PBE gives the hafnium tantalum carbide HfTaC₂ [Pm, #6] a volume of 11.8 Å³/atom. r2SCAN gives ordered AlSb₀.₂₅P₀.₇₅ [P-43m, #215] a volume of 22.6 Å³/atom. rev-vdW-DF2 gives ordered Sn₀.₅Ge₀.₅Se₀.₅Te₀.₅ [Pm, #6] a volume of 27.8 Å³/atom. SevenNet-l3i5 (machine-learned potential) predicts that Ga3P2N [Cc] (-1.6% uniaxial strain along [010]) has a volume of 17.2 Å³/atom. PET-OMat-S (machine-learned potential) predicts that CdC6 [P6/mmm] has a volume of 18.8 Å³/atom. SevenNet-0 (machine-learned potential) predicts that the titanium niobium vanadium oxide Ti₂NbVO₈ [Pmmm, #47] (ε_biax = +1% in the (100) plane) has a volume of 11.3 Å³/atom. PBE+U predicts that cubic TiPbO₃ (starting symmetry: Pmmm) has a volume of 12.7 Å³/atom. When TiPbO3 (P4mm) is measured, the volume is 12.68 Å³/atom (298 K, diffraction). optB88-vdW gives InAl2N2As [P3m1] a volume of 16.2 Å³/atom.